DFT-PBEsol run on In3As2Sb [P3m1] finished: lattice parameter along the a axis = 4.399 Å, unit-cell parameter c = 21.71 Å, density = 5.621 g/cc, mean nearest-neighbour (NN) spacing = 2.679 Å, minimum first-shell coordination distance d_min of As = 2.632 Å, largest As–ligand distance in the first coordination shell = 2.673 Å
PBE+D3(BJ) run on Sn4S3Se5 [Cm], -1% biaxial strain in the (100) plane finished: lattice parameter along the a axis = 24.87 Å, b lattice parameter = 3.741 Å, unit-cell parameter c = 6.467 Å, density = 5.511 g/cc, mean nearest-neighbour (NN) spacing = 2.638 Å, minimum first-shell coordination distance d_min of Sn = 2.586 Å
DFT-PBEsol run on TaNbO5 [Pm], +2% biaxial strain in the (001) plane finished: lattice parameter along the a axis = 3.917 Å, b lattice parameter = 3.933 Å, unit-cell parameter c = 6.721 Å, density = 5.931 g/cc, mean nearest-neighbour (NN) spacing = 1.946 Å, minimum first-shell coordination distance d_min of Ta = 1.929 Å
PBE+D3(BJ) run on LiAuI4 [P21/c] finished: lattice parameter along the a axis = 7.056 Å, b lattice parameter = 4.263 Å, unit-cell parameter c = 14.29 Å, density = 6.167 g/cc, mean nearest-neighbour (NN) spacing = 2.714 Å, β (conventional cell) = 117.0 deg; vs observed: a = 7.1, b = 4.339 Å (diffraction, on the paper's own axes)
DFT-PBEsol run on InNbS4 [R-3m] finished: lattice parameter along the a axis = 4.309 Å, unit-cell parameter c = 22.14 Å, density = 4.700 g/cc, mean nearest-neighbour (NN) spacing = 2.548 Å
DFT-PBEsol run on Pb2ZrTiO6 [Pmm2], +1.5% biaxial strain in the (001) plane finished: lattice parameter along the a axis = 4.072 Å, b lattice parameter = 8.060 Å, unit-cell parameter c = 4.159 Å, density = 7.903 g/cc
DFT-PBEsol run on Ga3AlSb4 [Pmm2], +1.5% uniaxial strain along [010] finished: lattice parameter along the a axis = 4.337 Å, b lattice parameter = 8.808 Å, unit-cell parameter c = 6.064 Å, density = 5.184 g/cc, mean nearest-neighbour (NN) spacing = 2.654 Å, minimum first-shell coordination distance d_min of Sb = 2.650 Å
DFT-PBEsol run on CdGeSb4P2 [P-6m2], at 3 GPa finished: lattice parameter along the a axis = 3.823 Å, unit-cell parameter c = 14.07 Å, density = 6.846 g/cc, mean nearest-neighbour (NN) spacing = 2.777 Å, mean distance between the Sb site and its first-shell neighbors = 2.770 Å
PBE+D3(BJ) run on 1T-HfS2 finished: lattice parameter along the a axis = 3.598 Å, unit-cell parameter c = 5.755 Å, density = 6.242 g/cc, mean nearest-neighbour (NN) spacing = 2.536 Å, minimum first-shell coordination distance d_min of Hf = 2.536 Å, largest Hf–ligand distance in the first coordination shell = 2.536 Å; vs observed: a = 3.63, c = 5.86 Å (hexagonal), density 6.03 g/cm³ (hexagonal, theoretical density)
DFT-PBEsol run on ZrPtSi2 [Pmn2_1], +1.5% biaxial strain in the (001) plane finished: lattice parameter along the a axis = 4.125 Å, b lattice parameter = 5.837 Å, unit-cell parameter c = 5.227 Å, density = 9.037 g/cc, mean nearest-neighbour (NN) spacing = 2.589 Å, minimum first-shell coordination distance d_min of Zr = 2.730 Å
DFT-PBE run on Co2Ag2Al3 [Cm], -2% uniaxial strain along [001] finished: lattice parameter along the a axis = 11.50 Å, b lattice parameter = 2.860 Å, unit-cell parameter c = 6.674 Å, density = 6.738 g/cc, mean nearest-neighbour (NN) spacing = 2.476 Å, minimum first-shell coordination distance d_min of Ag = 2.604 Å
DFT-PBEsol run on Ti3VC2N2 [R3m], -1.5% biaxial strain in the (0001) plane finished: lattice parameter along the a axis = 2.936 Å, unit-cell parameter c = 29.41 Å, density = 5.593 g/cc, mean nearest-neighbour (NN) spacing = 2.080 Å, minimum first-shell coordination distance d_min of Ti = 2.071 Å, largest Ti–ligand distance in the first coordination shell = 2.120 Å